First-principles data

compound & space group & case & experiment & theory & remark & highest zone-center phonon [cm⁻¹] \\
\hline
LaGa2 & P6/mmm, hexagonal & - & - & DFT (PBEsol) & without LO-TO splitting & 247 \\
wurtzite ZnO & P63mc & +1.5% uniaxial strain along [0001] & unstrained ZnO (P63mc): highest zone-centre phonon = 551.7 cm⁻¹ (single crystal, 10 K, inelastic neutron scattering) & WC & without LO-TO splitting & 552 \\